{"formula": "SrO₂ (strontium peroxide)", "sg": "I4/mmm", "case": "at 3 gigapascals", "xc": "HSE06", "cell volume per atom [Å3/atom]": 13.6, "experiment": "SrO2 (I4/mmm) at ambient pressure: volume = 13.76 Å³/atom (diffraction)"}
{"formula": "SnS₂O₈", "sg": "C2/m", "xc": "rev-vdW-DF2", "cell volume per atom [Å3/atom]": 13.4}
{"formula": "CeCoNiBi2", "sg": "P4/nmm", "xc": "GGA-PBEsol", "ΔEf [eV atom⁻¹]": -0.24}
{"formula": "Ni₂Zn intermetallic", "sg": "Immm", "xc": "HSE06", "remark": "doubtful: a missing or small moment may come from starting with too little spin, or none", "ΔEf [eV atom⁻¹]": -0.04}
{"formula": "BeAs2", "sg": "C2/c", "case": "-1.6% biaxial strain in the (001) plane", "xc": "MACE-MPA-0 (machine-learned potential)", "cell volume per atom [Å3/atom]": 19.2}
{"formula": "BaSrAg2Te2F2", "sg": "P4mm", "xc": "LDA", "ΔEf [eV atom⁻¹]": -2.13}
{"formula": "Cu₃AsSe₄", "sg": "Pmn2₁", "xc": "PET-MAD-S 1.6 (machine-learned potential)", "cell volume per atom [Å3/atom]": 21.4}
{"formula": "WCrNi₆ intermetallic", "sg": "Pmm2", "case": "+2% [010] uniaxial strain", "xc": "GGA-PBEsol", "calculated energy gap [eV]": 0.00}
{"formula": "In₃AlAs₃P", "sg": "P3m1", "xc": "r²SCAN", "ΔEf [eV atom⁻¹]": -0.42}
{"formula": "zirconium nickel germanide ZrNi₂Ge", "sg": "P6₃/mmc", "case": "+1.6% (0001) biaxial strain", "xc": "LDA", "density of states within about 0.2 eV of the Fermi energy [states/eV per atom]": 0.674}
{"formula": "TaRhCoCu intermetallic", "sg": "F4̄3m", "xc": "GGA-PBEsol", "remark": "without LO-TO splitting", "highest Γ-point phonon frequency [cm-1]": 228}
{"formula": "Ag2SnTe3", "sg": "Cmc21", "xc": "PET-MAD-S 1.6 (machine-learned potential)", "lowest zone-center optical phonon frequency (negative if imaginary) [cm-1]": 22.51}
{"formula": "silver tungsten oxide Ag₄WO₅", "sg": "I4/m", "case": "+1% (001) biaxial strain", "xc": "GAM", "calculated direct band gap [eV]": 0.596}
{"formula": "Ga2Al2N3P", "sg": "Cm", "xc": "GGA-PBEsol", "cell volume per atom [Å3/atom]": 13.0}
{"formula": "SnGe₁₂Si₃", "sg": "Pm", "xc": "PET-OMat-S (machine-learned potential)", "cell volume per atom [Å3/atom]": 23.9}
{"formula": "In₅AlAs₂P₄", "sg": "P1", "case": "+0.5% (010) biaxial strain", "xc": "r²SCAN", "electron effective mass m* [m₀]": 0.08}